First-principles data

| Crystal | Space group | Case | expt. | Theory | Remark | Result |
|---|---|---|---|---|---|---|
| α-KYbW2O8 | - | - | - | PBE+U | - | spin moment at the Yb site 0.84 Bohr magnetons |
| trigonal FeBr2 | P-3m1 | - | saturation moment per atom = 1.416 μB (in a saturating field, 4.2 K, magnetization above the metamagnetic transition at 3.15 T) | rev-vdW-DF2 | in its own antiferromagnetic order | net magnetic moment μ 0.00 μB/atom |
| C54 TiSi2 | - | - | bulk modulus = 148.9 GPa (single crystal, Hill average of Nakamura's measured elastic constants) | B3LYP | - | bulk modulus 135 GPa |
| cooperite (PtS) | - | - | band gap = 0.64 eV (tetragonal, B17, polycrystal, thermal gap, p-type) | HSE06 | - | calculated band gap Eg 1.71 eV |
| ZrSe3 | P21/m | on the r2SCAN+rVV10 structure | optical gap = 1.25 eV (ZrSe3 type) | LC-ωPBE | - | calculated band gap Eg 5.52 eV |
| kalininite (ZnCr2S4) | - | - | - | r2SCAN+D3 | D3 may have made this false; with HSE06's ε∞ | ω_max(Γ) with LO-TO splitting 399 cm-1 |
| rhombohedral TiF3 | - | - | volume = 14.53 Å³/atom (diffraction) | BEEF-vdW | - | cell volume per atom 15.6 Å³/atom |
| ilmenite-type NiTiO3 | - | - | - | PBE0 | - | calculated min. direct gap 5.18 eV |
| hP12-WB2 | P63/mmc | - | bulk modulus = 349 GPa (powder, ultrasonic) | PBEsol | - | bulk modulus 338 GPa |
| CaIrO3 | Cmcm | - | - | PBE | - | second-order elastic constant C33 327 GPa; second-order elastic constant C44 56.1 GPa; second-order elastic constant C66 66.1 GPa |
| ScAg2 | I4/mmm | - | - | r2SCAN+rVV10 | - | cell volume per atom 18.3 Å³/atom |
| β-LiAl | Fd-3m | - | a = 6.38 Å (δ (B32)) | PBEsol | - | lattice parameter a 6.319 Å |
| orthorhombic SnSe | Pnma | - | SnSe (Fm-3m): volume = 27.27 Å³/atom (diffraction) | HSEsol | - | cell volume per atom 26.2 Å³/atom |
| potassium blue bronze (K3Mo10O30) | - | - | - | revTPSS | - | lattice parameter a 18.951 Å; unit-cell parameter b 7.584 Å; c lattice constant 10.186 Å; ∠(a, c) 119.58 deg |
| ilmenite NaBiO3 | - | using the r²SCAN-relaxed structure | - | r2SCANh | - | calculated min. direct gap 2.58 eV |
| half-Heusler HfCoSb | - | - | a = 6.038 Å | r2SCAN0 | - | lattice parameter a 5.985 Å |
| EuB6 | Pm-3m | - | - | PBE0 | - | spin moment at the Eu site 6.88 Bohr magnetons |
| spinel CuV2S4 | - | - | - | HSE06+D3 | - | net magnetic moment μ 0.44 μB/atom |
| orthorhombic EuCdGeS4 | Ama2 | - | - | RPBE | in its own antiferromagnetic order | net magnetic moment μ 0.00 μB/atom |
| Heusler Pd2TiSn | Fm-3m | - | - | r2SCAN+D4 | - | cell volume per atom 16.4 Å³/atom |
| NiO | Fm-3m | - | NiO (R-3m): band gap = 4.0 eV (powder, O K-edge x-ray emission and absorption) | revTPSS | - | calculated min. direct gap 1.63 eV |
| cubic Ni2MnIn | Fm-3m | - | a = 6.071 Å (L2_1, X-ray diffraction) | PBEsol | - | lattice parameter a 5.957 Å |
| monoclinic Tl2CeP2S7 | P21/c | - | - | AM05 | it relaxed far from the starting structure | net magnetic moment μ 0.08 μB/atom |
| orthorhombic CsNbB2O6 | Pmn21 | - | volume = 14.58 Å³/atom (diffraction) | vdW-DF2 | - | cell volume per atom 15.4 Å³/atom |
| CdI2-type TiCl2 | - | - | - | r2SCANh | - | cell volume per atom 23.8 Å³/atom |
| MgAgAs-type ErPdSb | - | - | band gap = 0.28 eV (polycrystal, Arrhenius slope of high-temperature resistivity) | HSEsol | 4f levels left out | calculated band gap Eg 0.43 eV |
| rock-salt LiCl | Fm-3m | - | zone-centre TO phonon = 191 cm⁻¹ (table mostly at 300 K) | AM05 | - | zone-centre transverse optical phonon frequency 182 cm-1 |
| fluorite CdF2 | - | - | a = 5.391 Å (powder X-ray diffraction) | vdW-DF-cx | - | lattice parameter a 5.401 Å |
| IrSb3 | Im-3 | - | volume = 24.76 Å³/atom (diffraction) | optB86b-vdW | - | cell volume per atom 25.5 Å³/atom |
| orthorhombic La3CuO2S3 | Pnma | - | volume = 19.20 Å³/atom (diffraction) | vdW-DF-cx | - | cell volume per atom 18.7 Å³/atom |
| body-centered cubic Ag3PO4 | - | - | a = 6.004 Å (diffraction structure determination) | optB88-vdW | - | lattice parameter a 6.058 Å |
| cubic Y2O3 | - | using the r²SCAN-relaxed structure | band gap = 5.8 eV | PBE0 | - | calculated min. direct gap 6.40 eV |